First-principles data

Crystal & Symmetry & Case & measured & Method & Result \\
\hline
trigonal VS$_2$ & No. 164 & - & a = 3.22 Å & PBE+D3(BJ) & cell parameter a 3.147 Å; c-axis length 5.613 Å; density 3.969 g/cm³; average nearest-neighbour interatomic distance 2.338 Å \\
Mn2SSe & R-3m & no spin & - & HSEsol & calculated VBM–CBM gap 0.00 eV \\
monoclinic Mo$_4$GaSe$_4$S$_4$ & No. 8 & uniaxially strained by -2.25% along [001] & - & PBEsol & d$_{max}$ from Mo to its first coordination shell 2.911 Å; average transverse strain 0.633 % \\
cubic MnAl & No. 221 & - & - & PBEsol & atomic volume 12.4 Å^3/atom \\
InGaAl2O6 & Cm & +1% biaxial strain in the (001) plane & - & LDA & d$_{max}$ from O to its first coordination shell 2.059 Å; out-of-plane strain ε$_⊥$ for the (001) orientation -0.924 % \\
rhombohedral RuPdSi$_4$ & No. 166 & +1% (0001) biaxial strain & - & PBE & cell parameter a 3.932 Å; c-axis length 42.38 Å; density 5.615 g/cm³; average nearest-neighbour interatomic distance 2.447 Å; shortest Si–neighbor distance in the first coordination shell 2.397 Å; d$_{max}$ from Si to its first coordination shell 2.725 Å \\
tetragonal LaNi$_2$Sn$_2$ & No. 139 & - & - & PET-OMat-S (machine-learned potential) & atomic volume 21.1 Å^3/atom \\
rhombohedral RuCo & No. 166 & - & - & revPBE & atomic volume 12.7 Å^3/atom \\
CoZnTe2 & P-3m1 & -0.75% uniaxial strain along [11-20] & - & RPBE & atomic volume 21.2 Å^3/atom \\
trigonal Cd$_6$S$_2$Se$_3$Te & No. 157 & uniaxially strained by +1.2% along [0001] & - & PBEsol & calculated VBM–CBM gap 0.68 eV \\
rhombohedral RbAgBrI & No. 160 & - & - & PBE & enthalpy of formation -0.99 eV per atom \\
trigonal BaEuSi$_4$ & No. 164 & - & - & r2SCAN+rVV10 & net spin moment 1.15 Bohr magnetons per atom \\
Ca3LaGe8 & P-4m2 & +1% biaxial strain in the (100) plane & - & PBE & atomic volume 24.4 Å^3/atom \\
CdHgCl4 & C2/m & - & - & PBE+D3(BJ) & density 4.914 g/cm³; average nearest-neighbour interatomic distance 2.662 Å; cell parameter a 11.90 Å; unit-cell parameter b 3.892 Å; c-axis length 6.757 Å; β (conventional cell) 100.8 ° \\
PdTe$_2$ & - & 2D slab, biaxially strained in plane by +2% & - & GLLB-SC & calculated E$_g$^dir 1.945 eV \\
hexagonal CdHgPF & No. 187 & - & - & revTPSS & DOS near E$_F$ (about ±0.2 eV) 0.138 states/eV per atom \\